Simulation summary

According to r²SCAN, orthorhombic Y₄BiSb₃ (space group #65) (4 GPa) has an average volume per atom of 29 Å³/atom. According to PBEsol, trigonal ThCu₂Sb₂ (space group #164) (under biaxial strain of +0.75% in the (0001) plane) has an average volume per atom of 23 Å³/atom. At the r²SCAN+rVV10 level, orthorhombic Ni₅SnAs₂ (space group #71) shows an average volume per atom of 13 Å³/atom. At the vdW-DF-cx level, monoclinic C₂H₄N₂S₂ (space group #14) (4 GPa) shows an average volume per atom of 10 Å³/atom. According to SevenNet-l3i5 (machine-learned potential), monoclinic Pd₄Cu₃Sn₂ (space group #12) (under biaxial strain of +2% in the (100) plane) has an average volume per atom of 16 Å³/atom. According to PET-OMAD-S (machine-learned potential), monoclinic Mg₆SSe₂Te₃ (space group #6) has an average volume per atom of 29 Å³/atom. When CB4Cl6O (R3m) is measured, the volume is 22.69 Å³/atom (292 K, diffraction). According to rev-vdW-DF2, rhombohedral CB₄Cl₆O (space group #160) has an average volume per atom of 21 Å³/atom. According to MEAM (force field), monoclinic Mn₂Fe₃Co₂ (space group #8) (remark: doubtful: this method may have relaxed the cell to another structure than the given one) has an average volume per atom of 12 Å³/atom. Experiment gives unstrained WNi4 (I4/m) a volume of 11.67 Å³/atom (diffraction). According to PBEsol, WNi4 (space group I4/m) (+1.5% biaxial strain in the (110) plane) has an average volume per atom of 11 Å³/atom. At the r²SCAN+rVV10 level, rhombohedral La₅SeP₄ (space group #166) shows an average volume per atom of 28 Å³/atom. According to r²SCAN, trigonal Pb₃Si₄C₅ (space group #156) has an average volume per atom of 17 Å³/atom. At the r²SCAN level, TaCu2 (space group I4/mmm) shows an average volume per atom of 14 Å³/atom. In experiments on unstrained Ni (Fm-3m), the volume is 10.94 Å³/atom (293 K, diffraction). At the r²SCAN level, hcp Ni (space group #194) (under biaxial strain of -2% in the (101̄0) plane) shows an average volume per atom of 10 Å³/atom. According to LDA, Pb2ZrHfO6 (space group P4mm) has an average volume per atom of 14 Å³/atom. At the HSE06 level, monoclinic HfVO₄ (space group #12) (under biaxial strain of +2.4% in the (001) plane) shows an average volume per atom of 13 Å³/atom. At the PET-MAD-S 1.6+D3(BJ) (machine-learned potential) level, Al2NP (space group R3m) (-0.8% biaxial strain in the (10-10) plane) shows an average volume per atom of 15 Å³/atom.